{"formula": "LaPd2Ga3", "sg": "P6/mmm, No. 191", "xc": "GGA-PBE", "calculated band gap [eV]": 0.0}
{"formula": "hexagonal ZnS", "measured": "shear modulus 33.3 GPa (single crystal), Young's modulus 87.3 GPa (single crystal), C11 131.2 GPa, C12 59 GPa (single crystal, ultrasonic), C13 46 GPa (single crystal, ultrasonic), C33 140 GPa (single crystal, ultrasonic)", "xc": "SevenNet-0 (machine-learned potential)", "shear modulus (Hill average) [GPa]": 30.51, "Young's modulus (Hill average) [GPa]": 79.89, "elastic constant C11 [GPa]": 114.7, "elastic constant C12 [GPa]": 53.77, "elastic constant C13 [GPa]": 42.85, "elastic constant C33 [GPa]": 120.0}
{"formula": "FeCo6Pt7", "sg": "P4/mmm, No. 123", "case": "under 10 GPa pressure", "xc": "GGA-PBE", "change in volume [%]": -4.096}
{"formula": "SnO2", "sg": "P3_121, No. 152", "xc": "MACE-MPA-0+D3(BJ) (machine-learned potential)", "energy relative to the P6222 structure [meV/atom]": -89.75}
{"formula": "Eu4Sm5Ga4", "sg": "I4/m, No. 87", "xc": "PBE+U", "volume [Å³ per atom]": 30}
{"formula": "WSi3O8", "sg": "C2, No. 5", "xc": "GGA-PBE", "volume [Å³ per atom]": 17}
{"formula": "TiW4", "sg": "R-3m, No. 166", "xc": "GGA-PBEsol", "density of states within about 0.2 eV of the Fermi level [states/eV per atom]": 0.430}
{"formula": "Sr2MnO4", "sg": "I4/mmm, No. 139", "case": "-1% strain applied along the [110] axis", "measured": "unstrained Sr2MnO4 (I4/mmm): volume 12.80 Å³/atom (diffraction)", "xc": "r²SCAN", "volume [Å³ per atom]": 13}
{"formula": "Ni2OSBr2", "sg": "Pmm2", "case": "at 3 GPa", "xc": "DFT-LDA", "volume [Å³ per atom]": 16}
{"formula": "Sr2PtWO6", "sg": "I4/m, No. 87", "xc": "SCAN", "remark": "doubtful: it includes the strain energy of another functional's geometry", "formation energy [eV per atom]": -2.4}
{"formula": "CoTe2", "case": "2D slab", "xc": "r²SCAN", "density of states within about 0.2 eV of the Fermi level [states/eV per atom]": 0.509}
{"formula": "YVO3", "sg": "P6_3/mmc, No. 194", "xc": "GGA-PBEsol", "net magnetic moment [μB per atom]": 0.3}
{"formula": "Ta3Al5", "sg": "Pmmm, No. 47", "xc": "r²SCAN", "formation energy [eV per atom]": -0.3}
{"formula": "TiNbC2", "sg": "Fd-3m, No. 227", "xc": "r²SCAN", "volume [Å³ per atom]": 11}
{"formula": "InLiO", "sg": "P4/mmm", "xc": "GGA-PBE", "volume [Å³ per atom]": 14}
{"formula": "ordered Hf0.5Zr0.5N", "sg": "P4/mmm, No. 123", "xc": "PET-OMat-S (machine-learned potential)", "volume [Å³ per atom]": 12}
{"formula": "SnSi4CGe4", "sg": "R3m", "case": "at 2 GPa", "xc": "GGA-PBEsol", "density of states within about 0.2 eV of the Fermi level [states/eV per atom]": 0.138}
{"formula": "LiMo3S6", "sg": "P-3m1, No. 164", "case": "under 4.5 GPa pressure", "xc": "PBE+D3(BJ)", "density of states within about 0.2 eV of the Fermi level [states/eV per atom]": 0.523}
{"formula": "Cr3Ga", "sg": "Pm-3n, No. 223", "measured": "volume 12.58 Å³/atom (diffraction)", "xc": "SevenNet-l3i5 (machine-learned potential)", "volume [Å³ per atom]": 12}
{"formula": "ordered Hg0.2Zn0.8S0.6Se0.4", "sg": "Cm, No. 8", "case": "under biaxial strain of -2% in the (0001) plane", "xc": "Stillinger-Weber (force field)", "energy relative to the unstrained cell [meV/atom]": 6.333, "mean in-plane stress, positive in tension [GPa]": -2.281}
{"formula": "Ni2GeSi", "sg": "Pmn21", "xc": "PET-OMat-S (machine-learned potential)", "volume [Å³ per atom]": 13}
{"formula": "PdO2", "sg": "P4_2/mnm, No. 136", "measured": "a = 4.483, c = 3.101 Å (rutile), density 7.44 g/cm³ (rutile, powder, pycnometric)", "xc": "GGA-PBE", "lattice constant a [Å]": 4.569, "lattice constant c [Å]": 3.189, "density [g/cm³]": 6.905, "mean distance to the nearest neighbour [Å]": 1.993, "shortest distance from Pd to another atom [Å]": 1.993}
{"formula": "WTiV2Si4", "sg": "Pmm2, No. 25", "case": "ε_biax = -2.25% in the (100) plane, all other strains zero", "xc": "WC", "density of states within about 0.2 eV of the Fermi level [states/eV per atom]": 0.449}
{"formula": "Li2BiAsSnS6", "sg": "P3", "xc": "DFT-LDA", "volume [Å³ per atom]": 20}